{"compound": "LiBaSb", "space_group": "P6_3/mmc", "system": "element: Ba", "method": "r²SCAN+rVV10, harmonic", "lowest optical phonon at Γ (negative if imaginary) by r2SCAN [cm⁻¹]": 66, "highest phonon at Γ without the LO shift by r2SCAN [cm⁻¹]": 332, "lowest phonon among the waves that double the cell (negative if imaginary) by r2SCAN [cm⁻¹]": 36, "most imaginary phonon (negative, or 0 if there is none) by r2SCAN [cm⁻¹]": 0, "top of the phonon spectrum by r2SCAN [cm⁻¹]": 348, "mean phonon frequency by r2SCAN [cm⁻¹]": 153}
{"compound": "Fe2O3", "space_group": "P2_1/c", "method": "r²SCAN+U", "net moment [μB/atom]": 0.0, "expt.": "Fe2O3 (phase not stated): saturation moment per atom 0.48 μB (saturation moment at 0 K, printed per Fe atom, ferromagnetic form)"}
{"compound": "Mg2PdHg", "space_group": "Fm-3m", "method": "r2SCAN", "energy of formation [eV/atom]": -0.5}
{"compound": "SrGaSbO", "space_group": "P3m1", "method": "r2SCAN", "volume [Å³/atom]": 24}
{"compound": "K2VOF5", "space_group": "I4mm", "method": "an independent-particle absorption spectrum (r²SCAN, shifted to HSE06's gap)", "electronic permittivity by independent particles": 2.55, "Abbe number": 34.8, "spread of the onset of absorption between polarisations [eV]": 0.44, "calculated height of the onset of absorption above the band gap [eV]": 0.54}
{"compound": "Cd2B5O9At·H2O", "space_group": "P1", "system": "wavelength: 1064", "method": "at 1064 nm, r²SCAN carried to HSE06's gap by Miller's rule", "phase-matched effective d at 1064 nm in the best direction [pm/V]": 2.32, "phase-matched d²/n³ at 1064 nm [pm²/V²]": 0.84, "powder's d at 1064 nm [pm/V]": 3.02, "largest d for like polarisations at 1064 nm [pm/V]": 5.17}
{"compound": "HgCdSi2As4", "space_group": "I-4", "method": "HSE06", "energy of formation [eV/atom]": -0.1}
{"compound": "Li2HgGeTe4", "space_group": "I-4", "method": "the Wannier-Mott model (on r²SCAN's masses and permittivity)", "binding energy of the exciton by the Wannier-Mott model [eV]": 0.039, "radius of the exciton by the Wannier-Mott model [Å]": 24.4}
{"compound": "SrCa3N4", "space_group": "Cm", "method": "r2SCAN", "largest atomic moment [μB]": 0.27, "magnetisation [T]": 0.00, "lead of parallel spins over the best other order [meV per magnetic atom]": -72}
{"compound": "MgIn2Te4", "space_group": "I-4", "method": "r²SCAN+rVV10", "volume [Å³/atom]": 35}
{"compound": "TlSeH", "space_group": "P21/m", "method": "G0W0 with spin-orbit coupling", "calculated band gap [eV]": 1.9}
{"compound": "Zn2As2O7", "space_group": "C2/m", "method": "HSE06", "volume [Å³/atom]": 12, "expt.": "Zn2As2O7 (C2/c): volume 12.13 Å³/atom (240 K, diffraction)"}
{"compound": "YBiO2Br2", "space_group": "Pmma", "method": "r²SCAN+rVV10", "mean electron mass [m_e]": 0.62}
{"compound": "Ca2Rh3Ga", "space_group": "R-3m", "method": "PBEsol", "density [g/cm³]": 7.32, "states at Fermi level [per eV per atom]": 0.45}
{"compound": "ScTaS4", "space_group": "P2/m", "method": "optB86b-vdW", "energy of formation [eV/atom]": -1.4}
{"compound": "AgGaTe2", "space_group": "P-4m2", "method": "HSE06", "net moment [μB/atom]": 0.0}